Computed values

Within DD-r²SCANH, tetragonal Zn2AgInTe4 in I-42m is found to have a calculated direct band gap of 1.634 eV.
tetragonal NaAlTe2 in P-4m2 was studied in DFT-r2SCAN, where its calculated direct band gap equals 1.715 eV.
When unstrained MgZn3Te4 (alloy, F-43m) is measured, the band gap is 2.4 eV (UV-vis-NIR transmittance). Within DFT (LDA), cubic MgZn3Te4 in P-43m (under biaxial strain of -3% in the (110) plane) is found to have a calculated direct band gap of 1.325 eV.
Within rVV10, Y2InSbTe6 in Cm (remark: doubtful: the gap is so narrow that the bands may be crossed or inverted) is found to have a calculated direct band gap of 0.682 eV.
orthorhombic Ba2La2AgAuSe2Te4 in Amm2 was studied in DFT-HSE06, where its calculated direct band gap equals 1.876 eV.
Within DFT-HSE06, tetragonal CaAgAsO4 in I-4 is found to have a calculated direct band gap of 3.884 eV and a directionally averaged hole effective mass (harmonic mean) of 4.577 m0.
Within HSE06+D3(BJ), trigonal InGa7Se6S2 in P3m1 is found to have a calculated direct band gap of 1.810 eV.
wolframite InTaO4 in P2/c was studied in DFT-r2SCAN, where its calculated direct band gap equals 4.446 eV.
Within AK13, rhombohedral Be2CdZn2S5 in R3m (under biaxial strain of +1% in the (11-20) plane) is found to have a calculated direct band gap of 3.504 eV.
Within GW (G₀W₀@HSE06), tetragonal Tl2CaGeS4 in I-42m is found to have a calculated direct band gap of 2.162 eV.
Within DFT-HSE06, B4PAsSb2 in Amm2 (+1.5% biaxial strain in the (010) plane, other dimensions held) is found to have a calculated direct band gap of 1.298 eV.
orthorhombic Lu2S2Te in Immm was studied in r²SCAN0, where its calculated direct band gap equals 3.876 eV.
Within DFT-PBEsol, AuLiCuPSe4 in I-4 (+1.5% uniaxial strain along [001]) is found to have a calculated direct band gap of 0.377 eV.
BaCaBiBr in R-3m was studied in DFT-r2SCAN, where its calculated direct band gap equals 2.296 eV.
Within LDA (VWN), trigonal ScInAl2O6 in P-3m1 (P = 8 GPa) is found to have a calculated direct band gap of 3.406 eV.
K2NiF4-type dicalcium silicate (+1.5% [001]/[100] shear strain) was studied in B3PW91, where its calculated direct band gap equals 7.238 eV.